Calculated properties

Crystal & Space group & System & Theory & Remark & Highest zone-center phonon frequency [cm-1] & measured \\
\hline
zinc silicon nitride (ZnSiN2) & R3m & fixed ZnGeN2 cell & PET-MAD-S 1.6 (machine-learned potential) & without LO-TO splitting & 954 & - \\
rock salt strontium selenide & - & biaxially strained by +3% in the (001) plane, cell otherwise fixed & DFT (PBEsol) & without LO-TO splitting & 141 & unstrained SrSe (Fm-3m): zone-centre TO phonon = 141 cm⁻¹ \\
α-zirconium & - & -2.4% biaxial strain parallel to (0001) & DFT (r2SCAN) & without LO-TO splitting & 157 & - \\
indium monoselenide (InSe) & R3m & -0.75% biaxial strain parallel to (0001) & PBE+D3(BJ) & without LO-TO splitting & 227 & unstrained InSe (γ (3R), R3m): highest zone-centre phonon = 225 cm⁻¹ (single crystal, A1 nonpolar mode, Raman scattering) \\
WSiC2 & P63mc & - & MACE-MPA-0 (machine-learned potential) & without LO-TO splitting & 698 & - \\
Ge5S2Se3 & C2/m & - & MACE-MPA-0 (machine-learned potential) & without LO-TO splitting & 194 & - \\
wurtzite SiGe & P63mc & - & DFT (PBE) & without LO-TO splitting & 399 & Si0.5Ge0.5 (diamond-type random alloy, Fd-3m): highest zone-centre phonon = 490 cm⁻¹ (film, 300 K, Raman scattering) \\
orthorhombic iron diselenide & - & +2% biaxial strain parallel to (010) & DFT (PBE) & without LO-TO splitting & 294 & - \\
Ti3GeO8 & Cmmm & - & DFT (PBEsol) & without LO-TO splitting & 796 & - \\
Ag2CaCl2H2 & P4/mmm & - & PET-MAD-S 1.6+D3(BJ) (machine-learned potential) & without LO-TO splitting & 1730 & - \\
Fe2MnNi5Pd4 & Pmm2 & - & SevenNet-l3i5 (machine-learned potential) & without LO-TO splitting & 308 & - \\
N3Sc2Y & Immm & - & SevenNet-l3i5 (machine-learned potential) & without LO-TO splitting & 555 & - \\